Calculated properties

| compound | symmetry | case | observed | method | remark | result |
|---|---|---|---|---|---|---|
| ScTaO4 | P-4m2 | - | - | rev-vdW-DF2 | - | theoretical smallest valence-to-conduction band gap at the same k-point 2.888 eV |
| Ta3W4 | R3 | +1.5% shear deformation between [1-100] and [11-20] | - | DFT (r2SCAN) | - | N(E) within ~0.2 eV of EF 0.650 states/eV per atom |
| WMoAl10 | P312 | -2% (0001) biaxial strain | - | DFT (PBEsol) | - | lattice parameter a 4.784 Å; c 8.913 Å; D_calc 5.165 g/cm3; average distance from each atom to its closest neighbor 2.736 Å; minimum distance from W to its nearest neighbors 2.738 Å; longest W bond length in the first coordination shell 2.762 Å |
| Mg2Cu | P6222 | uniaxial [1-100] strain of -2% | unstrained Mg2Cu (Fddd): volume = 18.22 Å³/atom (diffraction) | DFT (r2SCAN) | - | atomic volume 17.5 A^3/atom |
| P4Te3 | R-3m | - | - | r2SCAN+rVV10 | - | heat of formation 0.26 eV per atom |
| CuP2 | P21/c | -0.5% (010) biaxial strain | - | DFT (PBE) | - | energy relative to the unstrained structure 0.614 meV/atom |
| HfZrSe4 | C2/m | +1.5% biaxial strain in the (100) plane, other dimensions held | - | HSE06@PBE | doubtful: the step to a band edge, which was taken from another method's bands, may not hold here | theoretical band gap 1.03 eV |
| ScGaN2 | P3m1 | under 5 GPa pressure | - | HSEsol | - | theoretical band gap 3.53 eV |
| In2Ga3P5 | R3m | - | - | DFT (LDA) | - | hole effective mass (harmonic mean over directions) 0.183 m0 |
| pre-perovskite PbTiO3 | I4/m | - | - | DFT (LDA) | - | theoretical smallest valence-to-conduction band gap at the same k-point 1.985 eV |
| rhombohedral NaNbO3 | R3c | uniaxial [0001] strain of -0.75% | - | SevenNet-0 (machine-learned potential) | - | energy relative to the unstrained structure 0.307 meV/atom; uniaxial stress (+ tensile, − compressive) -1.038 GPa |
| double perovskite MgPb2TeO6 | Fm-3m | - | - | SevenNet-l3i5 (machine-learned potential) | - | heat of formation -1.45 eV per atom |